Simulation summary

MoReS4, 2D sheet, isotropic in-plane strain of +1.2%
functional: GGA-PBE
work function Φ: 4.5 eV

O4TiV (Cmmm)
functional: GGA-PBEsol
mass per unit volume: 4.493 g/cc
mean nearest-neighbour distance: 1.919 angstrom
lattice constant a: 6.440 angstrom
b lattice parameter: 6.501 angstrom
lattice parameter c: 2.875 angstrom
shortest interatomic distance involving V: 1.909 angstrom

CHfNZr (P3m1)
functional: DFT-LDA
ΔH_f: -1.0 eV/atom

Mo4Se7Te (Cm)
functional: r2SCAN+D3(BJ)
hole effective mass m_h* harmonically averaged over directions: 0.999 m0

CNa2TeZn2 (Pmm2)
functional: GGA-PBEsol
calculated E_g (direct): 0.388 eV

beta1-PdZn
functional: GGA-PBE
N(E) within ~0.2 eV of E_F: 0.222 states/eV per atom
Fermi velocity averaged over the Fermi surface: 10.54 10⁵ m/s
direction-averaged Drude plasma frequency: 7.038 eV
bare in-plane plasma frequency ω_p,ab: 6.042 eV
Drude plasma energy ħω_p along the c axis: 8.695 eV
ρ × λ (directional average): 11.44 10⁻¹⁶ Ω m²

cubic Hf3N4
functional: GGA-PBEsol
calculated band gap E_g: 1.0 eV
experimental value: band gap = 1.8 eV (cubic Th3P4 type, nearly direct; spectroscopy combined with theory, soft X-ray spectroscopy)

B2 BeCo
functional: GGA-PBE
mean atomic volume: 9 Å^3/atom
experimental value: volume = 8.85 Å³/atom (diffraction)

Ce3O8Sn (C2/m)
functional: GGA-PBEsol
Voigt–Reuss–Hill shear modulus: 61.32 GPa
E_Hill: 166.0 GPa
Poisson's ratio ν_H in the Hill approximation: 0.353
longitudinal wave velocity of the polycrystalline aggregate: 6.091 km s⁻¹
isotropic aggregate V_S: 2.900 km s⁻¹

Ba3HgMnO6 (R-3c)
functional: PBE+U
ΔH_f: -2.4 eV/atom

Co2GeMn (Fm-3m)
functional: GGA-PBEsol
N(E) within ~0.2 eV of E_F: 0.313 states/eV per atom
Fermi velocity averaged over the Fermi surface: 5.140 10⁵ m/s
spin polarisation of the electronic states near the Fermi level: 96.85 %
largest atomic spin magnetic moment: 2.994 μ_B
experimental value: ordered moment = 3.61 μB (for Mn, spin moment, neutron scattering)

ordered W0.25Mo0.75S2 (P-6m2), ε_biax = +0.5% in the (0001) plane
functional: PBE+D3(BJ)
hole effective mass m_h* harmonically averaged over directions: 0.690 m0
energy relative to the unstrained structure: 0.666 meV per atom
mean biaxial stress (tension positive): 1.418 GPa

GeO4Ti (P-42_1m)
functional: AM05
mean atomic volume: 10 Å^3/atom

GeMgO6Y2 (P4/mmm)
functional: r2SCAN meta-GGA
calculated E_g (direct): 3.499 eV

B4 OZn, under an applied pressure of 8 GPa
functional: GGA-PBEsol
remark: doubtful
static dielectric constant κ: 10
experimental value: OZn (P63mc) at ambient pressure: static permittivity = 8.8 (longitudinal-mode transducer)

ordered PbZr0.5Ti0.5O3 (Pmm2), (010)-plane biaxial strain: +2.4%, cell clamped out of plane
functional: GGA-PBE
remark: doubtful
electron effective mass m*: 0.55 m0

Co4Fe5Ni (P4/mmm), ε_biax = -1% in the (001) plane
functional: GGA-PBEsol
lattice constant a: 2.791 angstrom
lattice parameter c: 14.03 angstrom
mass per unit volume: 8.718 g/cc
mean nearest-neighbour distance: 2.418 angstrom
smallest first-neighbour distance of cobalt: 2.410 angstrom
longest center-to-vertex distance in the Co coordination polyhedron: 2.810 angstrom

Na6OS5 (P31m), ε_biax = +2.4% in the (0001) plane
functional: PET-OMAD-S (machine-learned potential)
energy relative to the unstrained structure: 4.592 meV per atom
mean biaxial stress (tension positive): 1.439 GPa

ordered SnS0.5Se0.5 (Pmn2_1), ε_biax = -1.5% in the (010) plane
functional: DFT-LDA
remark: doubtful: the gap is so narrow that the bands may be inverted
hole effective mass m_h* harmonically averaged over directions: 0.203 m0

ordered Zn2Sn0.5Si0.5O4 (I-4)
functional: GGA-PBEsol
remark: without LO-TO splitting
highest-frequency Γ mode without LO–TO splitting: 845 cm⁻¹

GeSi2O6 (C2), +1.5% uniaxial strain along [010], other dimensions held
functional: HSE06@PBE
calculated E_g (direct): 6.677 eV

ordered Al0.75In0.25P (P-43m), ε_biax = +0.5% in the (001) plane
functional: PBE+D3
calculated E_g (direct): 1.759 eV

AsLiMnO4 (I-4), uniaxial [001] strain of -1.6%
functional: GGA-PBE
electron effective mass m*: 0.45 m0

BiMoP3W (Cm)
functional: WC
remark: doubtful: it includes the strain energy of another functional's geometry
ΔH_f: -0.2 eV/atom